{"formula": "SrCaO2", "sg": "R-3m", "xc": "DFT-PBEsol", "calculated E_g (direct) [eV]": 3.470}
{"formula": "lanthanum mononitride (LaN)", "sg": "I-43m", "xc": "hybrid DFT (HSE06)", "calculated E_g (direct) [eV]": 1.538}
{"formula": "AlB3N4", "sg": "Cm", "case": "+1.6% uniaxial strain along [100]", "xc": "hybrid DFT (HSE06)", "calculated E_g (direct) [eV]": 4.387}
{"formula": "lead(II) metavanadate (PbV2O6)", "sg": "C2/m", "xc": "GW (G0W0@r2SCAN)", "calculated E_g (direct) [eV]": 3.804, "experimental value": "PbV2O6 (Pnma): band gap 2.6 eV"}
{"formula": "lithium calcium phosphide LiCaP", "sg": "P-62m", "xc": "CAM-B3LYP", "calculated E_g (direct) [eV]": 5.095}
{"formula": "CuNCO", "sg": "Cmcm", "xc": "TPSSh", "calculated E_g (direct) [eV]": 2.856}
{"formula": "germanium(IV) selenide (GeSe2)", "sg": "Pa-3", "case": "fixed PbSe2 cell", "xc": "TASK", "calculated E_g (direct) [eV]": 0.963, "experimental value": "unstrained GeSe2 (P21/c): band gap 2.5 eV (crystalline)"}
{"formula": "RbYSeTe", "sg": "R3m", "xc": "hybrid DFT (HSE06)", "calculated E_g (direct) [eV]": 3.068, "directionally averaged hole effective mass (harmonic mean) [m_e]": 0.406}
{"formula": "Al2B3N5", "sg": "Imm2", "xc": "hybrid DFT (HSE06)", "calculated E_g (direct) [eV]": 4.613}
{"formula": "In5Ga2P5As2", "sg": "R3m", "case": "(0001) plane strained biaxially by +1.5%", "xc": "DFT (r2SCAN)", "calculated E_g (direct) [eV]": 0.473}
{"formula": "Ca4Au2SbP", "sg": "P2/m", "xc": "hybrid DFT (HSE06)", "remark": "doubtful: the gap is so narrow that the bands may be crossed or inverted", "calculated E_g (direct) [eV]": 0.143}
{"formula": "Y2CN2O2", "sg": "P-3m1", "xc": "hybrid DFT (HSE06)", "calculated E_g (direct) [eV]": 5.145}